Simulation summary

- Be1 P1 Rb1 in P21/m: r2SCAN+rVV10 computed E_g 2.13 eV
- Li2 Lu1 O4 Sc1 in I-4m2: r2SCAN crystallographic density D_x 5.63 g cm⁻³, energy above the convex hull of competing phases 15 meV atom⁻¹, cohesive energy 6.06 eV atom⁻¹
- ScZr2ReCu2 in P-3m1: r2SCAN formation energy per atom -0.23 eV atom⁻¹
- ThIrIn in Pnma: r2SCAN crystallographic density D_x 13.12 g cm⁻³, energy above the convex hull of competing phases 17 meV atom⁻¹, cohesive energy 6.01 eV atom⁻¹, total DOS at the Fermi energy 0.48 per eV per atom
- wolframite-type NiWO4, transition: Néel: r2SCAN+U fit to orders Curie–Weiss temperature Θ_CW from exchange parameters fitted to magnetic orderings -17 K [observed: Curie-Weiss temperature = -106 K (along a, by magnetic susceptibility, on a single crystal)]
- Ge1 Mn1 Te2 in P4/nmm: r2SCAN+rVV10 computed E_g 0.20 eV
- Cs4Pb9 in I4mm: PBE crystallographic density D_x 6.16 g cm⁻³, energy above the convex hull of competing phases 18 meV atom⁻¹, cohesive energy 2.45 eV atom⁻¹
- F4 Pb1 in I41/amd: r2SCAN+rVV10 cell volume per atom 12.9 Å³/atom [observed: F4 Pb1 (I4/mmm): volume = 14.48 Å³/atom (diffraction)]
- LuPtAs in P63/mmc: PBE formation energy per atom -1.11 eV atom⁻¹
- Mn(OH)3·H2O in P21: r2SCAN+U+rVV10 formation energy per atom -1.29 eV atom⁻¹
- Ag2 Fe1 O8 Rb1 V2 in P-3: r2SCAN+U crystallographic density D_x 5.07 g cm⁻³, energy above the convex hull of competing phases -12 meV atom⁻¹
- Ca1 F6 Th1 in P-6m2: r2SCAN crystallographic density D_x 6.20 g cm⁻³, energy above the convex hull of competing phases 76 meV atom⁻¹, cohesive energy 5.95 eV atom⁻¹
- Co4 Ni1 Rh1 in P-6: r2SCAN max. atomic moment 1.99 μ_B, μ_0M 1.52 T, modulus of the electron spin polarization P(E_F) 71 %, energy gain of the FM state over the most stable alternative spin configuration 129 meV per magnetic atom
- Na2 S1 in P-62m: r2SCAN crystallographic density D_x 2.06 g cm⁻³, energy above the convex hull of competing phases 42 meV atom⁻¹, cohesive energy 2.93 eV atom⁻¹ [observed: Na2 S1 (antifluorite, Fm-3m): cohesive energy = 207.4 kcal/mol; Na2 S1 (fluorite, Fm-3m): density = 1.86 g/cm³ (pycnometric)]
- Cl4 Co1 Li1 in P2/c: r2SCAN+rVV10 cell volume per atom 18.6 Å³/atom
- As2 Cu1 Tb1 in P4/nmm: r2SCAN formation energy per atom -0.96 eV atom⁻¹
- Hf5 Ir2 Ni8 Pt5 in P4/mmm: r2SCAN crystallographic density D_x 15.90 g cm⁻³, energy above the convex hull of competing phases -12 meV atom⁻¹, cohesive energy 6.36 eV atom⁻¹, total DOS at the Fermi energy 0.31 per eV per atom
- BPS3 in P213: r2SCAN cell volume per atom 31.9 Å³/atom
- Cs4CdNi3F12 in R-3m: r2SCAN+U maximum spin polarization of the current over all directions 0.0 %, maximal altermagnetic spin-splitting energy 0.00 eV, average altermagnetic spin splitting 0.000 eV
- SrSi(BO3)2 in R-3: PBE formation energy per atom -2.66 eV atom⁻¹
- CaBiF7 in Imma: HSE06 cell volume per atom 22.8 Å³/atom
- B14Se5 in Cm: r2SCAN+rVV10 magnetic moment per atom 0.00 μB per atom
- Cl5 Cs1 Rb4 in Pmmn: r2SCAN+rVV10 magnetic moment per atom 0.00 μB per atom
- Cu1 Mn1 O4 V1 in Cmcm: r2SCAN maximum spin polarization of the current over all directions 0.0 %, maximal altermagnetic spin-splitting energy 0.00 eV, average altermagnetic spin splitting 0.000 eV, energy by which the lowest altermagnetic ordering is favored over its best non-AM competitor -4.6 meV per magnetic atom